tetragonal Sr2BaBN3 (space group P4/mmm); r2SCANh; theoretical direct gap E_g,dir: 0.975 eV
tetragonal TiTaN (space group P4/mmm); DFT-LDA; volume per atom: 12.1 A^3/atom
rhombohedral Sr2BN2H (space group R-3m); hybrid DFT (HSE06); theoretical direct gap E_g,dir: 4.050 eV
rhombohedral ZrTaC (space group R3m); DFT (PBEsol); elastic Debye temperature θ_D: 299.6 K
trigonal Zr3NiIn2 (space group P-3m1); DFT (r2SCAN) (remark: without LO-TO splitting); top zone-centre optical mode: 214 1/cm
rhombohedral NaICl2 (space group R-3m); DFT (PBEsol); lowest q = 0 optical phonon frequency ν_opt (minus sign if imaginary): -43.01 1/cm; average high-frequency dielectric constant: 3.703; long-wavelength refractive index n_∞ averaged over polarisation directions: 1.924; signed birefringence (n_ε − n_ω): 0.605
RbAuO2 (space group Cmcm); DFT (PBEsol); volume per atom: 21.5 A^3/atom; vs experimental value: volume 20.89 Å³/atom (diffraction)
tetragonal NaBaAgPbSe4 (space group I-4); DFT (r2SCAN) (remark: without LO-TO splitting); top zone-centre optical mode: 201 1/cm
trigonal Sr3SeTe2 (space group P-3m1); DFT (PBEsol); elastic constant C13: 27.45 GPa; elastic constant C33: 60.91 GPa; elastic constant C44: 32.54 GPa; isotropic Poisson ratio (VRH): 0.243; longitudinal wave velocity of the polycrystalline aggregate: 3.800 km/s; S-wave velocity of the polycrystalline material: 2.215 km/s
orthorhombic SnGe8C3 (space group Pmm2); DFT (r2SCAN) (remark: without LO-TO splitting); top zone-centre optical mode: 683 1/cm
tetragonal TiIrRhIn (space group I-4m2), +1% (001) biaxial strain; DFT-LDA; volume per atom: 15.2 A^3/atom
ZnPbSn2Te4 (space group P2/m); PET-OMAD-S (machine-learned potential); lowest q = 0 optical phonon frequency ν_opt (minus sign if imaginary): -29.15 1/cm
orthorhombic BaTiO3, shear strain of +0.75% between the [001] and [010] directions; DFT (r2SCAN) (remark: without LO-TO splitting); top zone-centre optical mode: 546 1/cm; vs experimental value: unstrained BaTiO3 (Amm2): highest zone-centre phonon 532 cm⁻¹ (Raman scattering)
SrMgAgAl2 (space group Imm2); SevenNet-l3i5 (machine-learned potential); VRH shear modulus G: 16.68 GPa; aggregate Young's modulus Y (VRH): 44.76 GPa; isotropic Poisson ratio (VRH): 0.342; longitudinal wave velocity of the polycrystalline aggregate: 4.235 km/s; S-wave velocity of the polycrystalline material: 2.077 km/s; elastic Debye temperature θ_D: 242.4 K
trigonal KCaBiI6 (space group P312); DFT (PBEsol) (remark: without LO-TO splitting); top zone-centre optical mode: 183 1/cm
TaNbN2 (space group P-62m); hybrid DFT (HSE06) (remark: doubtful: it includes the strain energy of another functional's geometry); formation enthalpy: -1.29 eV per atom
tetragonal MnFe2Co3 (space group P4/mmm), -2.4% (110) biaxial strain; DFT-LDA; DOS near E_F (about ±0.2 eV): 0.383 states/eV per atom; spin polarisation in the vicinity of the Fermi level: 16.95 %; highest spin magnetic moment among all atomic sites: 3.242 Bohr magnetons
orthorhombic CsNiH (space group Cmcm); PET-MAD-S 1.6 (machine-learned potential); lowest q = 0 optical phonon frequency ν_opt (minus sign if imaginary): 36.47 1/cm
tetragonal CaIr2Ge2 (space group I4/mmm); hybrid DFT (HSE06) (remark: without LO-TO splitting); top zone-centre optical mode: 284 1/cm
GaPSSe3 (space group P1); hybrid DFT (HSE06); theoretical energy band gap: 2.57 eV
Cs2AlH5 (space group P4/mmm); HSE12; theoretical energy band gap: 3.46 eV
rhombohedral In3Ga2P4Sb (space group R3m), -0.8% (0001) biaxial strain; N12 (remark: without LO-TO splitting); top zone-centre optical mode: 364 1/cm
TiZnGa (space group P-6m2); hybrid DFT (HSE06); formation enthalpy: -0.35 eV per atom
YGaN2 (space group P2/m); PET-MAD-S 1.6 (machine-learned potential); lowest q = 0 optical phonon frequency ν_opt (minus sign if imaginary): -254.9 1/cm